Calculated properties

Q: What does r²SCAN give for TiCo$_{2}$Si (P6$_{3}$/mmc)?
A: The density is 6.50 g/cm³, the energy above competing phases is 191 meV/atom, the cohesive energy is 5.20 eV/atom and the states at Fermi level is 0.48 per eV per atom.

Task: estimate the r²SCAN+rVV10 result for MnMgTe$_{2}$ (P3m1).
Answer: volume 31.8 Å³/atom

Q: What does r²SCAN+rVV10 give for Zn$_{7}$Cd$_{5}$Ru$_{12}$Sc$_{24}$ (P4mm)?
A: The density is 6.43 g/cm³, the energy above competing phases is 25 meV/atom, the cohesive energy is 4.69 eV/atom and the states at Fermi level is 0.54 per eV per atom.

Q: What does r²SCAN give for AlW$_{4}$ (R$\bar{3}$m)?
A: The magnetic moment is 0.00 μB/atom.

Q: What does r²SCAN+rVV10 give for Mn$_{2}$KAsTe (I4mm)?
A: The largest atomic moment is 4.02 μB, the magnetisation is 0.00 T and the lead of parallel spins over the best other order is -398 meV per magnetic atom.

Task: estimate the r²SCAN result for Sr2FeAuS4 (P42/mmc).
Answer: formation energy -1.38 eV/atom

Q: What does r²SCAN give for Th2MnCoC2H2 (P42/mnm)?
A: The calculated band gap is 0.00 eV.

Task: estimate the r²SCAN+rVV10 result for TiAl$_{2}$S$_{4}$ (I$\bar{4}$2d).
Answer: largest atomic moment 0.67 μB, magnetisation 0.00 T, size of the spin polarisation at Fermi level 0.00 % and lead of parallel spins over the best other order -4 meV per magnetic atom

Task: estimate the r²SCAN result for Fe$_{3}$Cr$_{3}$Si$_{2}$B (P$\bar{6}$2m).
Answer: magnetic moment 0.00 μB/atom

Task: estimate the r²SCAN result for Ga$_{2}$ZnSiAs$_{4}$ (I$\bar{4}$).
Answer: electronic permittivity by r2SCAN 11.41

Task: estimate the r²SCAN result for Li$_{7}$AsO$_{2}$ (Fd$\bar{3}$m).
Answer: bulk modulus 59 GPa

Task: estimate the r²SCAN result for HgAu$_{3}$V$_{10}$Nb$_{2}$ (Fmm2).
Answer: bulk modulus 155 GPa

Q: What does r²SCAN give for orthorhombic-I HfO2 (Pbca)?
A: The bulk modulus is 240 GPa.
Experimentally, it has a bulk modulus of 220 GPa (at room temperature, by x-ray diffraction under pressure).

Q: What does r²SCAN give for Al$_{8}$Pd$_{4}$Fe$_{3}$ (Pm$\bar{3}$m)?
A: The density is 6.38 g/cm³, the energy above competing phases is 30 meV/atom, the cohesive energy is 4.53 eV/atom and the states at Fermi level is 0.29 per eV per atom.

Q: What does r²SCAN give for Zn$_{3}$BN$_{3}$ (P6$_{3}$/m)?
A: The formation energy is -0.38 eV/atom.

Task: estimate the r²SCAN+rVV10 result for Co$_{2}$Y$_{2}$Se$_{5}$ (C2/m).
Answer: density 5.89 g/cm³, energy above competing phases 139 meV/atom, cohesive energy 4.79 eV/atom and states at Fermi level 0.08 per eV per atom